{"formula": "MnFeCo2", "sg": "Fm-3m", "xc": "r²SCAN", "theoretical band gap [eV]": 0.00}
{"formula": "CaSn2P2", "sg": "R-3m", "xc": "rev-vdW-DF2", "theoretical band gap [eV]": 0.00}
{"formula": "RhSF", "sg": "P63mc", "xc": "r²SCAN", "theoretical band gap [eV]": 1.53}
{"formula": "Fe2O3", "sg": "Cmc21", "xc": "HSE06", "theoretical band gap [eV]": 4.16, "measured": "Fe2O3 (hematite, R-3c): band gap = 2.2 eV"}
{"formula": "Ag2Se", "sg": "C2/m", "xc": "HSE06", "theoretical band gap [eV]": 2.25, "measured": "Ag2Se (P212121): band gap = 0.15 eV"}
{"formula": "YSbO4", "sg": "P2/c", "xc": "HSE06", "theoretical band gap [eV]": 4.39}
{"formula": "BaCuGaP2", "sg": "Cccm", "xc": "r²SCAN", "theoretical band gap [eV]": 0.00}
{"formula": "Fe3GaO6", "sg": "C2/c", "xc": "HSE06", "theoretical band gap [eV]": 2.70}
{"formula": "LaAlSiS5", "sg": "P21/c", "xc": "r²SCAN+rVV10", "theoretical band gap [eV]": 2.94}
{"formula": "ordered Ba0.875Sr0.125TiO3", "sg": "I4mm", "xc": "GW (G0W0@r²SCAN)", "theoretical band gap [eV]": 3.62}
{"formula": "NiGe4", "sg": "Cmmm", "case": "spin-unpolarized", "xc": "r²SCAN", "theoretical band gap [eV]": 0.00}
{"formula": "Cs2LaF5", "sg": "Pnma", "xc": "PBE0", "theoretical band gap [eV]": 9.25}
{"formula": "SrGaO", "sg": "P2/m", "xc": "r²SCAN", "theoretical band gap [eV]": 0.00}
{"formula": "Ba2Ge17", "sg": "Fd-3m", "xc": "r²SCAN", "theoretical band gap [eV]": 0.00}
{"formula": "La5Si3O", "sg": "I4/mcm", "xc": "r²SCAN", "theoretical band gap [eV]": 0.00}
{"formula": "AsTeO4Br", "sg": "P21/m", "xc": "r²SCAN+rVV10", "theoretical band gap [eV]": 3.19}
{"formula": "Ni2Be3B", "sg": "P63/mmc", "xc": "r²SCAN", "theoretical band gap [eV]": 0.00}
{"formula": "Fe2TiSi", "sg": "Cmcm", "xc": "HSE06", "theoretical band gap [eV]": 1.52, "measured": "Fe2TiSi (full Heusler L2_1, Fm-3m): band gap = 0.4 eV (film, 300 K, optical absorption)"}
{"formula": "CuFeO2", "sg": "P3221", "xc": "HSE06", "theoretical band gap [eV]": 2.05, "measured": "CuFeO2 (delafossite, R-3m): band gap = 1.5 eV (indirect, approximate)"}
{"formula": "AlP3O6N2", "sg": "C2", "xc": "HSE06", "theoretical band gap [eV]": 6.89}
{"formula": "La2TcO5", "sg": "P21/c", "xc": "HSE06", "theoretical band gap [eV]": 3.12}
{"formula": "Ca2(BO3)F", "sg": "Pnma", "xc": "r²SCAN", "theoretical band gap [eV]": 4.94}
{"formula": "Sr4Ru2WO12", "sg": "R-3", "xc": "r²SCAN", "theoretical band gap [eV]": 1.28}
{"formula": "MgCr2Te4", "sg": "Fd-3m", "xc": "HSE06+D3", "theoretical band gap [eV]": 0.61}
{"formula": "CuNbO3(CO2)", "sg": "P-1", "case": "spin-unpolarized", "xc": "r²SCAN+rVV10", "theoretical band gap [eV]": 1.01}
{"formula": "TaFeAl2", "sg": "Pmm2", "xc": "r²SCAN", "theoretical band gap [eV]": 0.00}
{"formula": "cubic CaTiO3", "sg": "Pm-3m", "xc": "HSE06", "theoretical band gap [eV]": 3.41, "measured": "CaTiO3 (Pnma): band gap = 3.6 eV (approximate)"}
{"formula": "MnZn2", "sg": "Fd-3m", "xc": "r²SCAN", "theoretical band gap [eV]": 0.00}
{"formula": "Pd5Te4", "sg": "P4/mmm", "xc": "r²SCAN+rVV10", "theoretical band gap [eV]": 0.00}
{"formula": "Sr2AlRuO6", "sg": "Fm-3m", "xc": "HSE06", "theoretical band gap [eV]": 1.87}
{"formula": "LiLu(NO3)4", "sg": "I-4", "case": "start: r²SCAN", "xc": "GW (G0W0@r²SCAN)", "theoretical band gap [eV]": 9.04}
{"formula": "BaSrInF7", "sg": "Pnma", "xc": "r²SCAN", "theoretical band gap [eV]": 5.81}